How well do first-principles methods describe δ-AuSn (P63/mmc)?

Volume. Calculations give 23.89 Å³/atom with DFT-PBE, 23.86 Å³/atom with PET-OMat-S (machine-learned potential), 24.39 Å³/atom with revPBE, 23.01 Å³/atom with hybrid DFT (HSE06), 22.54 Å³/atom with DFT-PBEsol, 23.11 Å³/atom with vdW-DF3-opt1, 22.47 Å³/atom with revPBE+D3, 23.14 Å³/atom with PBE0, 23.92 Å³/atom with optB88-vdW, 23 Å³/atom with DFT (r2SCAN), 22.73 Å³/atom with r²SCAN+D3(BJ)-ATM, 23.31 Å³/atom with PBE+rVV10L, 22.34 Å³/atom with PBEsol+SOC and 22.45 Å³/atom with r²SCAN+D3(BJ). In the lab it is 22.35 Å³/atom (diffraction).

Melting point. Calculations give 628 K with DFT-PBEsol. In the lab it is 418 °C, or 691 K (thermal analysis).

Lattice constant a. Calculations give 4.368 Å with PBE0, 4.46 Å with BEEF-vdW, 4.321 Å with HSEsol, 4.401 Å with optB88-vdW, 4.328 Å with r²SCAN+rVV10, 4.371 Å with hybrid DFT (HSE06), 4.365 Å with optB86b-vdW, 4.325 Å with OFR2, 4.336 Å with DFT-PBEsol, 4.413 Å with DFT-PBE, 4.358 Å with DFT (r2SCAN), 4.284 Å with HSE06+D3, 4.375 Å with rev-vdW-DF2 and 4.292 Å with DFT (LDA). Measurements give 4.32 Å (NiAs type) and 4.31 Å (NiAs type, composition may deviate from nominal).